Computed values

cristobalite-type GeO2 (P41212), -1.2% isotropic strain within the (001) plane by LDA → computed smallest valence-to-conduction band gap at the same k-point 3.643 eV; vs measured: unstrained GeO2 (rutile, P42/mnm): band gap 4.6 eV
ZrTa2 (I4/mmm), +1.5% [001] uniaxial strain by LDA → volume per atom 18.7 A^3/atom
CdGa2O4 spinel, +1% isotropic strain within the (001) plane by GGA-PBEsol → static εr 11.8
wurtzite H4NF by GGA-PBE → volume per atom 10.3 A^3/atom; vs measured: volume 10.17 Å³/atom (diffraction)
rhombohedral BiFeO3 (R3c), +1.6% [0001] uniaxial strain by HSE (remark: not the ground state) → highest spin magnetic moment among all atomic sites 4.044 μ_B; vs measured: BiFeO3 (R3c): ordered moment 3.9 μB (for Fe, give or take 0.2, including the spin that spreads onto neighbouring oxygen, at 5 K, by inelastic neutron scattering, on a single crystal)
Nb2S5 (I4/mmm) by GGA-PBE → E_form -0.54 eV atom⁻¹
AgScF4 (P4/mmm), at 4 GPa by PET-OMat-S (machine-learned potential) → volume per atom 16.6 A^3/atom
Ba4HfO6 (R-3c) by GGA-PBEsol → unit-cell edge length a 10.32 Å, c lattice constant 12.85 Å, density 6.924 g/cc, avg. NN distance rNN 2.348 Å, shortest Hf nearest-neighbour distance 2.116 Å, longest Hf bond length in the first coordination shell 2.116 Å